{"formula": "orthorhombic F1 Ga1 Mn1 O5 Sr2", "sg": "Pmmm", "xc": "PBEsol", "remark": "not the ground state", "largest spin moment on one atom [μB]": 2.326}
{"formula": "NaNiO2", "sg": "P21/c", "xc": "PBEsol", "largest spin moment on one atom [μB]": 0.705, "expt.": "NaNiO2 (monoclinic Jahn-Teller distorted layered structure, C2/m): ordered moment 1 μB (powder, for Ni, neutron diffraction)"}